DFT results

## cubic Ca6ZrSe8 (Fm-3m, no. 225), P = 4 GPa
PBEsol results
static εr: 13.0

## Sr3NF3 (Pm-3m)
PBEsol results
remark: doubtful
static εr: 15.2

## Ga2SeTe2 (Imm2), +1% biaxial strain in the (001) plane
PBEsol results
remark: doubtful
static εr: 13.7

## K2LiAlH6 (Fm-3m), at 4.5 GPa
r2SCAN+D3(BJ)-ATM results
static εr: 7.1

## monoclinic lead sesquioxide (P21/c, no. 14), P = 12 GPa
r²SCAN results
static εr: 27.9
experimental value: Pb2O3 (P21/c) at ambient pressure: static permittivity 15 (powder, 300 K, dielectric measurement)

## rhombohedral Ba6MgZnO8 (R32, no. 155)
r²SCAN results
static εr: 25.7

## tetragonal CsMg2Cd2As3 (P4mm, no. 99)
PBEsol results
remark: doubtful
static εr: 18.8

## tetragonal AuAlSe2 (P42/m, no. 84)
PBEsol results
static εr: 7.3

## tetragonal magnesium orthosilicate (I-42d, no. 122), P = 3 GPa
r2SCAN+D3(BJ)-ATM results
static εr: 8.2
experimental value: Mg2SiO4 (forsterite, Pnma) at ambient pressure: static permittivity 6.2 (298 K)

## monoclinic CdMgZnS3 (Cc, no. 9)
PBEsol results
static εr: 8.4

## orthorhombic Be2Zn3Se4Te (Imm2, no. 44)
r²SCAN results
static εr: 9.1

## monoclinic calcium peroxide (C2/c, no. 15), +3% [010] uniaxial strain, lateral dimensions fixed
r²SCAN results
static εr: 9.4

## rhombohedral NaSr2CsCl6 (R3, no. 146)
r²SCAN results
static εr: 7.0

## K2ZrTeO6 (Fm-3m)
r²SCAN results
static εr: 17.4

## trigonal BaSrAl2Ga2O8 (P-3, no. 147)
PBEsol results
static εr: 21.3

## trigonal RbCu3Se2 (P-3m1, no. 164)
PBEsol results
static εr: 7.8

## SnSi4O9 (C2)
PBEsol results
static εr: 15.3

## rhombohedral Ga3VO7 (R3m, no. 160)
PBEsol results
static εr: 10.6

## Ba2LaAsO6 (Fm-3m)
PBEsol results
static εr: 25.5

## rhombohedral CsScS2 (R-3m, no. 166)
PBEsol results
static εr: 15.4

## tetragonal In2S2Te (I41md, no. 109)
r2SCAN+D3(BJ) results
static εr: 8.2

## tetragonal Rb2NbSeCl5 (I4mm, no. 107), P = 6 GPa
r2SCAN+D3(BJ) results
static εr: 7.2

## tetragonal ZnAg2TiS4 (I-4, no. 82)
PBEsol results
static εr: 12.8

## trigonal RbAgPbF6 (P312, no. 149)
PBEsol results
remark: doubtful
static εr: 6.2